compound, space group, case, expt., method, remark, result
InAl2As3, P3m1, constrained to the InAl2Sb3 lattice, -, PET-OMAD-S (machine-learned potential), -, modulus of rigidity (Hill average) 25.82 GPa; VRH Young's modulus 53.51 GPa; single-crystal elastic constant C11 54.71 GPa; single-crystal elastic constant C12 2.47 GPa; single-crystal elastic constant C13 0.03 GPa; single-crystal elastic constant C33 58.57 GPa
simple cubic Sb, -, -, volume 31.55 Å³/atom (diffraction), PBE, -, mean atomic volume 30.2 Å^3/atom
tetragonal PbTiO3, P4mm, +1.6% biaxial strain in the (001) plane, "unstrained PbTiO3 (P4mm): volume 12.67 Å³/atom (158 K, diffraction)", PET-MAD-S 1.6 (machine-learned potential), -, mean atomic volume 12.9 Å^3/atom
TiMn2 Laves phase, -, -3% [1-100] uniaxial strain, unstrained TiMn2 (P63/mmc): volume 13.27 Å³/atom (diffraction), PET-OMAD-S (machine-learned potential), -, mean atomic volume 12.1 Å^3/atom
BaMg2P2, P-3m1, "+2.25% biaxial strain in the (0001) plane, other dimensions held", -, PBEsol, -, hole eff. mass (directional harmonic avg.) 0.364 m₀; E_strained − E_unstrained 9.637 meV atom⁻¹; mean biaxial stress (tension positive) 2.714 GPa
zinc-blende GaN, -, -, "static permittivity 9.4 (zincblende, 300 K)", PBE, -, static dielectric constant ε_0 11.0
CaF2-type CoSi2, -, biaxially strained by +1.6% in the (001) plane, -, MACE-MPA-0 (machine-learned potential), without LO-TO splitting, highest Γ-point phonon frequency 333 cm⁻¹
TiGe, P6_3/mmc, -, -, PBE, -, density of states N(E) averaged over approximately E_F ± 0.2 eV 0.304 states/eV per atom
GaAl2Sb3, I-4m2, -, -, r²SCAN, -, a 4.367 angstrom; c 18.47 angstrom; mass density 4.611 g/cm³; ⟨d_NN⟩ 2.670 angstrom
LaMg2Ge2, P-3m1, -, -, RPBE, -, density of states N(E) averaged over approximately E_F ± 0.2 eV 0.541 states/eV per atom
SrAl2HfO6, R32, -, -, vdW-DF-C09, doubtful: it includes the strain energy of another functional's geometry, formation energy from the elements -3.43 eV atom⁻¹
Sn2S3O12, R-3, -, -, HSE06@PBE, -, computed energy gap 4.19 eV
Zn6S5Te, Cm, -2% [100] uniaxial strain, -, PET-OMAD-S (machine-learned potential), -, E_strained − E_unstrained 2.137 meV atom⁻¹; σ_uniaxial (tensile > 0) -1.653 GPa
KSbSe2, P2/c, biaxially strained by -3% in the (100) plane, -, HSE06@PBE, -, "computed direct gap E_g,dir 1.745 eV"
AgPd, P3m1, "+2.4% biaxial strain in the (11-20) plane, other dimensions held", -, PBE, -, ⟨d_NN⟩ 2.846 angstrom; min. Pd–1NN distance 2.846 angstrom; longest Pd–X distance (X = first-shell neighbor) 2.902 angstrom
SnBiSbTe4, -, "nanosheet, +1% in-plane uniaxial strain perpendicular to the shortest lattice vector", -, PBE, -, ⟨d_NN⟩ 3.107 angstrom; vertical distance between the top and bottom atoms 11.18 angstrom; min. Bi–1NN distance 3.076 angstrom; longest Bi–X distance (X = first-shell neighbor) 3.297 angstrom; in-plane strain perpendicular to the loading direction -0.221 %
HfTi2SiO8, Pmmm, -, -, PBEsol, -, CBM effective mass 0.90 m₀
α-Li3N, -, "(0001) plane strained biaxially by +2%, remaining dimensions unchanged", -, PBEsol, -, E_strained − E_unstrained 3.957 meV atom⁻¹; mean biaxial stress (tension positive) 2.860 GPa
GeBi2Sb2Se7, P-3m1, -, -, rev-vdW-DF2, -, mass density 6.571 g/cm³; ⟨d_NN⟩ 2.850 angstrom; a 4.089 angstrom; c 22.45 angstrom; mean first-shell distance ⟨R⟩ for the Se site 2.920 angstrom
Mo2SeTe3, P3m1, -, -, PBE0, "doubtful: the step to a band edge, which was taken from another method's bands, may not hold here", "computed direct gap E_g,dir 1.927 eV"
NaZnVO4, Cmcm, -, -, PBEsol, -, mean atomic volume 11.9 Å^3/atom
InAl2P3, Pmm2, +2% [010] uniaxial strain, -, MACE-MPA-0 (machine-learned potential), -, E_strained − E_unstrained 3.080 meV atom⁻¹; σ_uniaxial (tensile > 0) 2.181 GPa
Gd2Au6Zn3, R-3c, -, -, PBE+U, -, magnetization M 1.34 μ_B/atom
InBSb2, P3m1, biaxially strained by -1.6% in the (11-20) plane, -, PBEsol, "doubtful: the k-mesh, or the interpolation on it, may be too coarse", density of states N(E) averaged over approximately E_F ± 0.2 eV 0.260 states/eV per atom
CaMgFeH6, F-43m, -, -, PBE, -, "computed direct gap E_g,dir 1.558 eV"
PtAlPb, Imma, -, -, PBE, -, density of states N(E) averaged over approximately E_F ± 0.2 eV 0.251 states/eV per atom
Pb2ZrTiO6, Amm2, -1% [010] uniaxial strain, -, PBE, -, longest Pb–X distance (X = first-shell neighbor) 3.016 angstrom; average lateral strain 0.858 %
MnFeBr6, R3, "(0001) plane strained biaxially by +3.6%, remaining dimensions unchanged", -, rev-vdW-DF2, -, magnetization M 0.12 μ_B/atom
WNb, Imma, -, -, WC, -, density of states N(E) averaged over approximately E_F ± 0.2 eV 0.608 states/eV per atom; Fermi velocity averaged over the Fermi surface 6.692 10⁵ m/s
ZrWGa6, C2/m, biaxially strained by +2% in the (010) plane, -, optB88-vdW, -, density of states N(E) averaged over approximately E_F ± 0.2 eV 0.343 states/eV per atom
HfTe2, P-3m1, at 4 gigapascals, -, LDA, -, density of states N(E) averaged over approximately E_F ± 0.2 eV 0.317 states/eV per atom; Fermi velocity averaged over the Fermi surface 6.376 10⁵ m/s
Pb2BiNbO6, Amm2, "(010) plane strained biaxially by -3%, remaining dimensions unchanged", -, r²SCAN, -, ⟨d_NN⟩ 2.057 angstrom; min. Nb–1NN distance 1.830 angstrom; longest Nb–X distance (X = first-shell neighbor) 1.890 angstrom